First-principles data

NaAgXeO2 (P-1)
functional: DFT-r2SCAN
cell volume per atom: 23.8 Å^3/atom

CoNiGaAs (Pmn21), no spin
functional: DFT-r2SCAN
cell volume per atom: 13.2 Å^3/atom

Cu3Zn2Ga3S8 (P-4)
functional: DFT-r2SCAN
cell volume per atom: 18.8 Å^3/atom

Ta6MnCo9Si2 (P-3m1)
functional: DFT-r2SCAN
cell volume per atom: 12.6 Å^3/atom

AuAl5Si4 (I4/mmm)
functional: DFT-r2SCAN
cell volume per atom: 15.7 Å^3/atom

Ni9Ge (Cmmm)
functional: DFT-r2SCAN
cell volume per atom: 10.8 Å^3/atom

cupric oxide (R-3c)
functional: r2SCAN+U+rVV10
cell volume per atom: 12.7 Å^3/atom
experiment: CuO (C2/c): volume 9.85 Å³/atom (diffraction)

Ca3NbO6 (P21)
functional: DFT-r2SCAN
cell volume per atom: 13.3 Å^3/atom

Ba4GeC3 (C2/m)
functional: DFT-r2SCAN
cell volume per atom: 30.5 Å^3/atom

Li3Mo4O5N3 (P63mc)
functional: r2SCANh
cell volume per atom: 9.7 Å^3/atom

LiPtSn2 (P-3m1), no spin
functional: DFT-r2SCAN
cell volume per atom: 23.2 Å^3/atom

perovskite lutetium manganite
functional: DFT-r2SCAN
cell volume per atom: 10.9 Å^3/atom
experiment: LuMnO3 (P63cm): volume 11.96 Å³/atom (293 K, diffraction)

Sc2TiMnRh2 (P-3m1)
functional: DFT-PBEsol
cell volume per atom: 15.0 Å^3/atom

AuScTe3 (P2/m)
functional: r2SCAN+rVV10
cell volume per atom: 29.4 Å^3/atom

Al2RuVO6 (R32)
functional: r2SCAN+U
cell volume per atom: 9.4 Å^3/atom

Ti3N (R-3)
functional: DFT-r2SCAN
cell volume per atom: 13.8 Å^3/atom

Ni2Pd6Te (C2/m)
functional: DFT-PBEsol
cell volume per atom: 14.7 Å^3/atom

AgAu2BiO (P-1)
functional: r2SCAN+rVV10
cell volume per atom: 18.8 Å^3/atom

Ca3AgRuO6 (R-3c)
functional: DFT-r2SCAN
cell volume per atom: 12.7 Å^3/atom

Cs8Ga7TcO16(OH)4 (P1)
functional: r2SCAN+rVV10
cell volume per atom: 16.8 Å^3/atom

Lu6MgSnO12 (R-3)
functional: DFT-HSE06
cell volume per atom: 13.5 Å^3/atom

TaNb2Se5 (P21/m), no spin
functional: r2SCAN+rVV10
cell volume per atom: 21.0 Å^3/atom

ScCoNi4 (F-43m)
functional: DFT-r2SCAN
cell volume per atom: 12.3 Å^3/atom

K2Si2O5·3H2O (P1), no spin
functional: r2SCAN+rVV10
cell volume per atom: 11.3 Å^3/atom

Cs2SbH (Cmcm)
functional: r2SCAN+rVV10
cell volume per atom: 38.0 Å^3/atom

GaVO3 (R-3)
functional: r2SCAN+U
cell volume per atom: 9.9 Å^3/atom

SrCaS2 (Fd-3m)
functional: DFT-r2SCAN
cell volume per atom: 25.3 Å^3/atom

Sr3PbO (P63/mmc)
functional: DFT-r2SCAN
cell volume per atom: 28.4 Å^3/atom
experiment: Sr3PbO (Pm-3m): volume 27.32 Å³/atom (diffraction)

Bi2GeSe5 (C2/c)
functional: r2SCAN+rVV10
cell volume per atom: 28.9 Å^3/atom

Cs4CaCr3I12 (Im-3)
functional: r2SCAN+rVV10
cell volume per atom: 39.4 Å^3/atom

Ag2Cu2O3 (I41/amd)
functional: r2SCAN+U
cell volume per atom: 13.3 Å^3/atom
experiment: volume 13.22 Å³/atom (diffraction)

CuCoO(AsO4) (P-1)
functional: r2SCAN+U+rVV10
cell volume per atom: 10.8 Å^3/atom